DFT results

| Compound | Space group | Case | Functional | Remark | Result | observed |
|---|---|---|---|---|---|---|
| rhombohedral SnMg4O5 | R-3m | - | DFT-PBE | - | CBM effective mass 0.74 m_0 | - |
| monoclinic MoHfS4 | Cm | - | r²SCAN+D3(BJ) | - | DOS within ~0.2 eV of EF 0.480 states/eV per atom | - |
| trigonal titania | P3_121 | +1% uniaxial strain parallel to [11-20] | rigid-ion Morse (force field) | - | average volume per atom 19 Å^3/atom | unstrained TiO2 (P42/mnm): volume 10.39 Å³/atom (diffraction) |
| ThCr2Si2-type Co2BaAs2 | - | moments aligned ferromagnetically | DFT (LDA) | - | magnetic moment per atom 0.2 μB/atom | - |
| orthorhombic Ag3LiO2 | Ibam | +2.25% [010]/[001] shear strain | DFT-PBEsol | - | harmonic average of the effective mass of holes over crystal directions 0.486 m_0; strain energy Es 0.545 meV atom⁻¹; shear stress 0.575 GPa | - |
| 3R-TaSe2 | R3m | - | PBE+D3(BJ) | doubtful | c-axis Drude plasma frequency 1.312 eV | TaSe2 (P63/mmc): plasma energy 0.746 eV (single crystal, along c, polarised reflectivity) |
| Sn2Ge2SeS2Te | Pm | -1.6% uniaxial strain along [001] | rev-vdW-DF2 | doubtful: the k-points may have missed a band edge, or a crossing of bands | calculated energy gap 0.5 eV | - |
| monoclinic Ge3SiO8 | C2 | - | DFT-PBEsol | - | CBM effective mass 0.52 m_0 | - |
| cubic nickel arsenide | F-43m | - | revPBE | doubtful | Fermi velocity averaged over the Fermi surface 6.127 10⁵ m/s | - |
| hexagonal AlB5N6 | P-6m2 | - | HSE06@PBE | - | calculated minimum direct band gap 4.122 eV | - |
| tetragonal Re2AuNaO8 | I-4 | under 1.5 GPa | DFT-PBE | - | calculated energy gap 1.2 eV | - |
| monoclinic GeSi2O6 | C2 | - | PET-OMat-S (machine-learned potential) | - | average volume per atom 14 Å^3/atom | - |
| rhombohedral GeSi4 | R3m | -2% uniaxial strain parallel to [0001] | GFN1-xTB (tight binding) | - | calculated energy gap 0.3 eV | Si0.8Ge0.2 (alloy, amorphous): optical gap 1.62 eV (film, hydrogenated (a-Si1-xGex:H), glow discharge) |
| tetragonal MgCd2SSe2 | I-4m2 | - | DFT-r2SCAN | - | C13 47.23 GPa; C33 64.83 GPa; C44 24.21 GPa; isotropic Poisson ratio (VRH) 0.360; polycrystalline longitudinal sound velocity 4.082 km s⁻¹; transverse elastic wave velocity in the polycrystal 1.911 km s⁻¹ | - |
| SnSi11 | C222 | - | SCAN | - | DOS within ~0.4 eV of EF 0.343 states/eV per atom | - |
| cubic TiZrBa2O6 | Fm-3m | - | SCAN | doubtful | harmonic average of the effective mass of holes over crystal directions 1.239 m_0 | - |